Q: What does r2SCAN+rVV10 give for rhombohedral BiCuHgS$_3$ [R3m, No. 160]?
A: The enthalpy of formation is -0.27 eV per atom.

Q: What does r2SCAN+rVV10 give for rhombohedral K$_3$WO$_3$F$_3$ [R3, No. 146]?
A: The mass per unit volume is 4.05 g cm⁻³, the energy above the convex hull of competing phases is -43 meV atom⁻¹ and the E$_{coh}$ per atom is 5.02 eV per atom.

Task: estimate the HSE06 result for monoclinic TlReO$_4$ [P2$_1$, No. 4].
Answer: computed band-gap energy 4.67 eV

Q: What does r2SCAN+rVV10 give for In(NH3)2F3 [C2/m]?
A: The cell volume per atom is 9.2 Å³ per atom.

Q: What does r²SCAN give for Li4P2S6 [P-31m]?
A: The mass per unit volume is 2.22 g cm⁻³, the energy above the convex hull of competing phases is -40 meV atom⁻¹ and the E$_{coh}$ per atom is 3.59 eV per atom.

Q: What does HSE06 with spin-orbit coupling give for monoclinic SrP$_2$ [P2$_1$/m, No. 11]?
A: The computed band-gap energy is 0.00 eV.
Experimentally, SrP2 (P21/c) has a band gap of 1.3 eV (UV-vis spectroscopy).

Q: What does r2SCAN, averaged at 300 K give for hexagonal Tl$_3$AsO$_4$ [P6$_3$, No. 173]?
A: The direction-averaged hole mass is 1.83 m_0.

Task: estimate the r²SCAN result for chalcopyrite LiGaSe$_2$.
Answer: net spin moment 0.00 μB/atom